rock-salt strontium monosulfide, (001) slab, slab thickness = 11.8 Å by HSEsol => ionization energy 5.2 eV
CdO (space group F-43m), (110) surface, 10.9 Å film by GGA-PBE => ionization energy 5.7 eV
GaAlN2 (space group P3m1), (11-20) surface, 4.7 Å film by GGA-PBE => ionization energy 5.5 eV
ScTeCl, isolated sheet, +1% in-plane biaxial strain by RPBE (remark: doubtful) => ionization energy 4.6 eV
Sc3Y2N5 (space group Immm), (010) slab, slab thickness = 9.3 Å by GGA-PBEsol => ionization energy 3.3 eV
SnHfS4 (space group Imma), (110) slab, slab thickness = 10.4 Å by MS2 => ionization energy 6.4 eV
HgSnSeTe (space group R3m), isolated sheet, 1-layer slab by PBE+D3(BJ) (remark: doubtful) => ionization energy 4.7 eV
ordered Hf0.5Ti0.5O2 (space group P2_12_12), (010) slab, slab thickness = 7.6 Å by revPBE => ionization energy 6.2 eV
Cd2P3I (space group C2/c), (001) surface, 7.4 Å film by GGA-PBEsol => ionization energy 4.8 eV
brucite MgH2O2 (space group P-3m1), sheet, 1 layer by r2SCAN+D3(BJ) => ionization energy 4.7 eV
Sc2Te3 (space group R-3m), sheet, 2 layers by PBE+D2 => ionization energy 5.1 eV
GaSe (gallium monoselenide) (space group P-6m2), isolated sheet, thickness of 3 layers by HSE06@PBE => ionization energy 5.7 eV; vs measured: GaSe (P-6m2): ionisation energy = 5.4 eV (ultraviolet photoemission in ultrahigh vacuum)